Calculated properties

## Sr2RuGa (R3m)
GGA-PBEsol results
remark: without LO-TO splitting
highest-frequency Γ mode without LO–TO splitting: 249 cm^-1

## chalcopyrite copper indium telluride, uniaxial strain ε = -1% along [100]
GGA-PBEsol results
remark: without LO-TO splitting
highest-frequency Γ mode without LO–TO splitting: 182 cm^-1

## ZnAg3 (Pm-3m)
r2SCAN meta-GGA results
remark: without LO-TO splitting
highest-frequency Γ mode without LO–TO splitting: 169 cm^-1

## Hf2ZrN (Cmmm), uniaxial ε_[010] = +2.4%, ε⊥ = 0
MACE-MPA-0 (machine-learned potential) results
remark: without LO-TO splitting
highest-frequency Γ mode without LO–TO splitting: 388 cm^-1

## Mg2CdSc6Ga3 (Cmmm)
GGA-PBEsol results
remark: without LO-TO splitting
highest-frequency Γ mode without LO–TO splitting: 281 cm^-1

## CoN (F-43m), at 3 GPa
vdW-DF results
remark: without LO-TO splitting
highest-frequency Γ mode without LO–TO splitting: 579 cm^-1

## SnSb2Te4 (R-3m)
r²SCAN+rVV10 results
remark: without LO-TO splitting
highest-frequency Γ mode without LO–TO splitting: 168 cm^-1
observed: highest zone-centre phonon = 160.9 cm⁻¹ (Raman scattering)

## SrThF6 (R-3)
PET-MAD-S 1.6 (machine-learned potential) results
remark: without LO-TO splitting
highest-frequency Γ mode without LO–TO splitting: 587 cm^-1

## Rb2KInBr4 (P2/m), uniaxial ε_[001] = +2%, ε⊥ = 0
GGA-PBEsol results
remark: without LO-TO splitting
highest-frequency Γ mode without LO–TO splitting: 116 cm^-1

## In5AlAs3Bi3 (P3m1), uniaxial ε_[11-20] = -3%, ε⊥ = 0
PET-OMat-S+D3(BJ) (machine-learned potential) results
remark: without LO-TO splitting
highest-frequency Γ mode without LO–TO splitting: 349 cm^-1

## HfRuRhGa (F-43m), under biaxial strain of +4.5% in the (001) plane
r2SCAN meta-GGA results
remark: without LO-TO splitting
highest-frequency Γ mode without LO–TO splitting: 220 cm^-1

## Ag2BiAsO6 (C2), +1.2% uniaxial strain along [100]
GGA-PBEsol results
remark: without LO-TO splitting
highest-frequency Γ mode without LO–TO splitting: 607 cm^-1